* ZrWO₄ [Cmmm, no. 65]: r2SCAN atomic volume 12 Å³ per atom
* Ru2ZnAl3 [Cmmm]: vdW-DF3-opt1 atomic volume 14 Å³ per atom
* ScZnInO4 [Imma]: BEEF-vdW atomic volume 13 Å³ per atom
* CuGa₂S₄ [I4̄, no. 82]: LDA atomic volume 19 Å³ per atom
* YCu3Si2 [Cmmm]: PBEsol atomic volume 14 Å³ per atom
* Tl₂AgBiCl₆ [Fm3̄m, no. 225]: PBEsol atomic volume 29 Å³ per atom
* BaCa₄Bi₂O₂ [Pmm2, no. 25]: HISS+SOC atomic volume 26 Å³ per atom
* ScGaN₂ [P4/nmm, no. 129]: HSE06 atomic volume 10 Å³ per atom
* In₂BBi₃ [Cm, no. 8]: PBEsol atomic volume 25 Å³ per atom
* MgZnO2 [P-6m2]: PBEsol atomic volume 11 Å³ per atom
* PbB₂S₃F₂ [P31m, no. 157]: rVV10 atomic volume 17 Å³ per atom
* GeSi₃ [P2/m, no. 10], -1.5% isotropic strain within the (010) plane: PET-OMat-S (machine-learned potential) atomic volume 21 Å³ per atom
* Cu₂HgGeTe₂SSe [Cm, no. 8], uniaxially strained by +2.4% along [001]: MS-PBEl atomic volume 26 Å³ per atom
* SrMgGa₂ [Fm3̄m, no. 225]: MACE-MPA-0 (machine-learned potential) atomic volume 24 Å³ per atom
* Sn₃As₂S₆ [P3̄, no. 147]: r2SCAN atomic volume 26 Å³ per atom
* Sc₃Si₂ [P4/mbm, no. 127]: HISS atomic volume 19 Å³ per atom
* TiRuNiAl [F4̄3m, no. 216]: PET-OMat-S (machine-learned potential) atomic volume 13 Å³ per atom
* CsKWO₂F₄ [Cm, no. 8]: PBEsol atomic volume 18 Å³ per atom
* Li₂Ba₂BiAs [P6̄m2, no. 187]: SCAN+rVV10 atomic volume 30 Å³ per atom
* Al₂Tl₂SSe₃ [P3m1, no. 156]: r2SCAN+SOC atomic volume 23 Å³ per atom
* cesium lead tribromide [I4/mcm, no. 140], +0.8% isotropic strain within the (110) plane: LDA atomic volume 37 Å³ per atom; vs expt.: unstrained CsPbBr3 (Pnma): volume 39.66 Å³/atom (293 K, diffraction)
* CdRh₂Al [Fm3̄m, no. 225]: PBEsol atomic volume 15 Å³ per atom
* InAl₄As₂Sb₃ [Cm, no. 8], uniaxially strained by -2% along [010]: r2SCAN atomic volume 27 Å³ per atom
* Sr3PdAs4 [Immm], -1.2% biaxial strain in the (001) plane: HSE06 atomic volume 27 Å³ per atom